{"compound": "SrAl2O4", "space_group": "P21", "method": "DFT (PBEsol)", "E_form [eV atom⁻¹]": -3.08, "experiment": "formation enthalpy = -554.98 kcal/mol (298 K)"}
{"compound": "PtYSb", "space_group": "F-43m, No. 216", "method": "SCAN", "V/N [Å^3/atom]": 23.3, "experiment": "volume = 23.05 Å³/atom (diffraction)"}
{"compound": "cubic ZrO2", "space_group": "Fm-3m", "method": "PBE+D3", "zone-center transverse-optic mode frequency ωTO [cm⁻¹]": 237, "experiment": "zone-centre TO phonon = 354 cm⁻¹ (fluorite)"}
{"compound": "Ag2Gd", "space_group": "I4/mmm, No. 139", "method": "PBE+D3", "Gd spin moment [μB]": 7.00}